Simulation summary

| crystal | symmetry | method | result | measured |
|---|---|---|---|---|
| trigonal trimagnesium dibismuthide | - | DFT-PBEsol | C44 15.18 GPa; VRH Poisson's ratio 0.327; longitudinal sound velocity vl (polycrystalline) 3.212 km s⁻¹; polycrystalline shear wave velocity 1.630 km s⁻¹; Debye temperature derived from elastic moduli 180.2 K | longitudinal speed of sound = 3.12 km/s (polycrystal, resonant ultrasound spectroscopy), transverse speed of sound = 1.522 km/s (polycrystal, resonant ultrasound spectroscopy), Debye temperature = 175 K (single crystal, calorimetric, T^3 term of low-temperature heat capacity) |
| MgRu2 | #227 | DFT-PBEsol | C44 65.92 GPa; highest spin moment of any atom 0.396 Bohr magnetons; ħω_p (directional average) 4.828 eV; product of resistivity and electron mean free path, averaged over directions 8.372 10⁻¹⁶ Ω m²; VRH Poisson's ratio 0.409 | - |